As1 Ba2 Cl1 [#166] / r²SCAN / formation energy from the elements: -2.01 eV/atom
C4 Hf1 Ta3 [#221] / GGA-PBEsol / formation energy from the elements: -0.78 eV/atom
Ca2 N2 Zn1 [#139] / PBEsol+D3 / formation energy from the elements: -1.07 eV/atom [measured: formation enthalpy -379 kJ/mol (298 K, calorimetry)]
zinc blende cadmium telluride [#216] / MACE-MPA-0 (machine-learned potential) / formation energy from the elements: -0.49 eV/atom [measured: formation enthalpy -24 kcal/mol, or -0.52 eV/atom (300 K)]
Hf1 Si1 W1 [#107] / MACE-MPA-0 (machine-learned potential) / formation energy from the elements: -0.26 eV/atom
L12 TaIr3 / SCAN / formation energy from the elements: -0.81 eV/atom
C1 Mo1 Ti1 Zr1 [#186] / LDA (remark: doubtful: it includes the strain energy of another functional's geometry) / formation energy from the elements: -0.31 eV/atom
Nb1 Ru2 Ti1 [#123] / MACE-MPA-0 (machine-learned potential) / formation energy from the elements: -0.49 eV/atom
N3 Ti1 V1 Zr1 [#107] / SevenNet-0 (machine-learned potential) / formation energy from the elements: -1.42 eV/atom
Hg1 S1 Se2 Zn2 [#119] / optB88-vdW / formation energy from the elements: -0.66 eV/atom
NaAlGe [P4/nmm] / r²SCAN / formation energy from the elements: -0.26 eV/atom
CaSnN2 [R-3m] / GGA-PBEsol / formation energy from the elements: 0.03 eV/atom